intermetallic Ca₅Bi₃ in P6₃/mcm, hexagonal was studied in PET-OMAD-S (machine-learned potential), where its ΔE_f equals -0.9 eV per atom.
Co5Ag6Ir in P3m1 was studied in GGA-PBE, where its density of states within about 0.4 eV of the Fermi energy equals 0.873 states/eV per atom, its DOS spin polarization near E_F equals -52.82 % and its maximum spin magnetic moment on a single atom equals 1.873 μ_B.
Nb8Ni2SiSb in P422 was studied in PET-OMat-S (machine-learned potential), where its bulk modulus B_0 equals 172 GPa.
Within rev-vdW-DF2, SnZr₂WS₈ (tin zirconium tungsten sulfide) in P3m1, trigonal is found to have a volume per atom of 21 A^3/atom.
Within BLYP, ZrHfSi₂ (zirconium hafnium silicide) in P2₁/m, monoclinic (remark: doubtful: it includes the strain energy of another functional's geometry) is found to have a ΔE_f of -0.6 eV per atom.
Within LDA (VWN), intermetallic TaZn₂ in Fd3̄m, cubic (+1% uniaxial strain along [111]) is found to have a calculated energy gap of 0.0 eV.
SnTiN2Cl2 in Pmm2 was studied in SevenNet-0+D3(BJ) (machine-learned potential), where its volume per atom equals 18 A^3/atom.
In₃TeSeS in Cm, monoclinic was studied in PBE+D3(BJ), where its average electron effective mass equals 0.10 m0.
Within PET-MAD-S 1.6 (machine-learned potential), ScAl3N4 in Pmm2 (on the lattice of GaAl3N4) is found to have a lowest zone-center optical phonon frequency (negative if imaginary) of 186.2 1/cm.
Sn₄S₅Se₃ in Cm, monoclinic was studied in MACE-MPA-0 (machine-learned potential), where its shear modulus (VRH average) equals 21.56 GPa and its Young's modulus (Voigt–Reuss–Hill average) equals 53.53 GPa.
Hf3Ge2 in P4/mbm was studied in GGA-PBE, where its ΔE_f equals -0.7 eV per atom.
LiCo₃O₆ (lithium cobalt oxide) in C2/m, monoclinic (+2% biaxial strain in the (001) plane) was studied in GGA-PBEsol, where its volume per atom equals 10 A^3/atom.
BAl3N2P2 in Pm was studied in PET-OMat-S (machine-learned potential), where its lowest zone-center optical phonon frequency (negative if imaginary) equals 150.1 1/cm.
Within GGA-PBE, MgMnSSe in Pmm2, orthorhombic (on the lattice of MgZnSSe) is found to have a maximum spin magnetic moment on a single atom of 4.107 μ_B.
Within mBJ, AgNO3 in R-3c (on the lattice of NaNO3) is found to have a calculated lowest direct bandgap of 2.120 eV.
SnGeS4 in Cmmm was studied in r²SCAN, where its theoretical density equals 4.081 g/cm³, its average nearest-neighbor distance equals 2.433 Å, its lattice parameter a equals 8.461 Å, its b lattice parameter equals 8.481 Å, its lattice constant c equals 3.624 Å and its ⟨d_NN⟩ (S site, 3-fold coordination) equals 2.493 Å.
Within GGA-PBEsol, RuNiSi₂ (ruthenium nickel silicide) in P4/mmm, tetragonal is found to have a c13 of 182.8 GPa, a c33 of 363.7 GPa, a c44 of 87.67 GPa, a ν_H of 0.347, a speed of sound (longitudinal, polycrystalline) of 6.723 km s⁻¹ and an aggregate shear-wave velocity V_S of 3.251 km s⁻¹.
Within GGA-PBE, intermetallic Ni₅Zn₄Ga in P4/m, tetragonal (-1.2% uniaxial strain along [001]) is found to have a density of states within about 0.2 eV of the Fermi energy of 0.495 states/eV per atom, a ΔE vs. the undeformed cell of 0.366 meV per atom and a uniaxial tensile stress (negative in compression) of -1.012 GPa.
Within MACE-MPA-0 (machine-learned potential), intermetallic Au₇Zn in P2/m, monoclinic is found to have a volume per atom of 18 A^3/atom.
In experiments on AlPO4 (phase not stated), the optical gap is 8.1 eV. cristobalite-type AlPO₄ in I4̄, tetragonal was studied in PBE0@PBE, where its calculated energy gap equals 8.2 eV.
When unstrained LiTaO3 (R3c) is measured, the volume is 10.57 Å³/atom (293 K, diffraction). Within GGA-PBEsol, ferroelectric LiTaO3 in R3c (-0.5% uniaxial strain along [11-20]) is found to have a volume per atom of 10 A^3/atom.
Within GGA-PBE, KLaSn₂O₆ (potassium lanthanum tin oxide) in I4̄2m, tetragonal is found to have a volume per atom of 14 A^3/atom.
Sb2Ga2P3As in Pm was studied in GGA-PBEsol (remark: without LO-TO splitting), where its maximum zone-center phonon frequency (no LO-TO splitting) equals 361 1/cm.
Nb₃AsP₂ in Cm, monoclinic (+2% biaxial strain in the (010) plane) was studied in PET-MAD-S 1.6 (machine-learned potential), where its volume per atom equals 17 A^3/atom.
Within GGA-PBEsol, K₄SnTe₄ (potassium tin telluride) in P4̄3m, cubic is found to have a calculated energy gap of 0.8 eV.
Within DFT-LDA, Mg2Cu in Fddd (-2% uniaxial strain along [010]) is found to have a density of states within about 0.4 eV of the Fermi energy of 0.295 states/eV per atom.
SnS₂ (tin sulfide) in Fd3̄m, cubic (+0.5% biaxial strain in the (001) plane) was studied in GGA-PBE, where its lowest zone-center optical phonon frequency (negative if imaginary) equals 59.56 1/cm.
Experiment gives Li3N (P6/mmm) a band gap of 2.2 eV (300 K). Li3N in P6/mmm was studied in GW (G0W0 from PBEsol), where its calculated energy gap equals 1.8 eV.
Within GGA-PBE, Pb₂HfNbO₆ (lead hafnium niobium oxide) in P4/mmm, tetragonal (remark: doubtful: it includes the strain energy of another functional's geometry) is found to have a ΔE_f of -2.2 eV per atom.
Within GGA-PBEsol, intermetallic LaRu₃Pb₂ in P6/mmm, hexagonal (at 6 GPa) is found to have a magnetization M of 0.1 μ_B/atom.
NaTlCrO3 in Pna21 was studied in PBE+U, where its ΔE_f equals -1.7 eV per atom.
Within SevenNet-l3i5 (machine-learned potential), Mn3AuZn4 in Cmmm is found to have a ΔE_f of 0.0 eV per atom.